Calculated properties

We ran HSE06+D3(BJ) on Hf4S3Se4Te in Pm and found that its computed max. energy gap near EF is 0.477 eV and its computed energy gap between occupied and unoccupied states is 0.477 eV.
We ran DFT (PBEsol) on Pd7GaAs2 in I4/mmm and found that its E_form is -0.44 eV per atom.
When a (11-20)-cut slab of RhCo3Pt (about 8 Å thick, with Ni for the outermost Rh) is calculated with DFT (PBEsol), the average nearest-neighbor distance ⟨dNN⟩ is 2.390 Å, the vertical distance between the top and bottom atoms is 6.739 Å and the nearest-neighbor distance between a substituted site and the rest of the film is 2.474 Å.
We ran r2SCAN+D3(BJ) on Sb substituting for S (next to 3 Zr) in HfZrSSe3 in P3m1 (1 in 6) and found that its lattice parameter along the a axis is 3.748 Å, its average distance from the dopant site to its 3 nearest neighbors is 2.881 Å and its relative change in volume per atom is 0.346 %.
We ran GFN1-xTB (tight binding) on substitutional nitrogen on the selenium site (6-fold site) in Ti3Se4 in P63/m (12.5% N) (remark: doubtful: it relaxed to a cell whose proportions differ from the given one's by over 8%) and found that its electronic density of states near the Fermi level (within about 0.4 eV) is 2.490 states/eV per atom.
When NaFeO6I in P312 is calculated with vdW-DF2 (remark: doubtful: it includes the strain energy of another functional's geometry), the E_form is -1.04 eV per atom.
When ZrTiNi2Ge2 in P-4m2 is calculated with hybrid DFT (HSE06), the K0 is 157 GPa.
We ran hybrid DFT (HSE06) on PrLiIn5 in P4/mmm and found that its net magnetization is 0.29 μ_B/atom.
When TaWNb2Co6Al6 in I4mm is calculated with MS1, the electronic density of states near the Fermi level (within about 0.4 eV) is 0.652 states/eV per atom, the spin polarization P close to the Fermi level is 3.87 % and the largest local magnetic moment (spin contribution) is 1.334 μB.
We ran DD-PBE0 on a neutral oxygen vacancy (site 3 of 3) in V2O5 in Fdd2 (28-atom cell) (remark: doubtful) and found that its computed max. energy gap near EF is 3.313 eV. Experimentally, undoped V2O5 (Pmmn) has an optical gap of 2.31 eV (powder, diffuse reflectance).
When a free-standing 2D crystal of ZrSSe in P2/m (2 layers) is calculated with r2SCAN+rVV10, the electron affinity (EA) is 5.37 eV.
When substitutional cobalt on the platinum site (site 1 of 3) in Zr3Pt4 in R-3 (1 in 16) is calculated with TM (remark: doubtful: it includes the strain energy of another functional's geometry), the substitutional energy is 1.19 eV.
We ran DFT (r2SCAN) on substitutional oxygen on the nitrogen site (site 1 of 3) in YSc3In2N6 in C2 (1 in 18) and found that its substitutional energy is -2.23 eV.
We ran hybrid DFT (HSE06) on substitutional chlorine on the oxygen site (3-fold site) in Y2ScAlO6 in C2/m (1 in 36) and found that its computed max. energy gap near EF is 4.518 eV, its computed energy gap between occupied and unoccupied states is 1.286 eV, its total magnetic moment per cell is 1 μB and its largest local magnetic moment (spin contribution) is 0.098 μB.
We ran MACE-MPA-0 (machine-learned potential) on Sc8Sn3Bi in I4mm and found that its mean atomic volume is 24.2 Å^3/atom.
When a neutral tellurium vacancy in CsLaTe2 in P63/mmc (32-atom cell) is calculated with hybrid DFT (HSE06) (remark: doubtful: the moment doesn't fit the electron count, so bands are partly filled on this k-mesh), the computed max. energy gap near EF is 1.307 eV, the computed energy gap between occupied and unoccupied states is 0.000 eV, the total magnetic moment per cell is 1.5 μB and the largest local magnetic moment (spin contribution) is 0.095 μB.
When a (110) slab of HfZrO4 in I41/amd (5.3 Å film) is calculated with PET-MAD-S 1.6 (machine-learned potential), the E_surf is 1.93 J m⁻².
We ran DFT (PBEsol) on NiCo2Si2 in Pmma and found that its E_form is -0.56 eV per atom.
When Nb3CN2 in Immm is calculated with DFT (r2SCAN), the lattice parameter along the a axis is 3.127 Å, the b is 4.409 Å and the c-axis length is 9.559 Å.
When substitutional bismuth on the sulfur site in PtRh2S4 in I41/amd (1 in 16) is calculated with hybrid DFT (HSE06), the electronic density of states near the Fermi level (within about 0.4 eV) is 0.321 states/eV per atom.
We ran hybrid DFT (HSE06) on a (11-20) slab of RbCaCO3F in P-6m2 (7.7 Å film) and found that its ionization energy is 6.62 eV.
When substitutional tantalum on the scandium site in Sc2ZrCo3 in P4/mmm (1 in 8) is calculated with DFT (r2SCAN), the electronic density of states near the Fermi level (within about 0.4 eV) is 0.416 states/eV per atom, the spin polarization P close to the Fermi level is 47.85 % and the largest local magnetic moment (spin contribution) is 1.310 μB.
When a (100) slab of Al3B2As5 in Imm2 (5.6 Å film) is calculated with DFT (PBEsol), the electron work function is 5.21 eV.
When a (110) slab of AgAt in F-43m (11.7 Å film) is calculated with HISS (remark: doubtful: the cells may differ in a second way, such as a distortion that only some of them made, so their differences needn't come from the stated change), the computed minimum direct band gap is 2.018 eV.
When a (100) slab of Na2TlPO4 in I-42m (14.1 Å film) is calculated with hybrid DFT (HSE06), the ionization energy is 6.36 eV.
When a neutral Ar interstitial in Zr3SnTe8 in P63mc (24-atom cell) is calculated with MGGAC, the electronic density of states near the Fermi level (within about 0.4 eV) is 0.317 states/eV per atom.
We ran PET-OMAD-S (machine-learned potential) on Cd4ZnS5 in Imm2 and found that its mean atomic volume is 23.5 Å^3/atom.
We ran DFT (PBEsol) on a neutral aluminum vacancy (site 4 of 5) in Pt3NiCuAl7 in Amm2 (24-atom cell, from the pure elements) and found that its ΔEf is 2.59 eV.
We ran DFT (PBEsol) on a (001) slab of LaAuZn2 in Cmcm (13.5 Å film) and found that its E_surf is 1.16 J m⁻².
We ran DFT (PBEsol) on HfRh6Sn in P4/mmm and found that its electronic density of states near the Fermi level (within about 0.4 eV) is 0.941 states/eV per atom.
When a neutral selenium vacancy (site 6 of 7) in TaW3Se7Te in P3m1 (48-atom cell, from the pure elements) is calculated with PET-MAD-S 1.6 (machine-learned potential) (remark: doubtful: it includes the strain energy of another functional's geometry), the ΔEf is 3.62 eV.
When Ti2SbTe2 in R-3m is calculated with HSE06+D3(BJ), the electronic density of states near the Fermi level (within about 0.2 eV) is 0.440 states/eV per atom.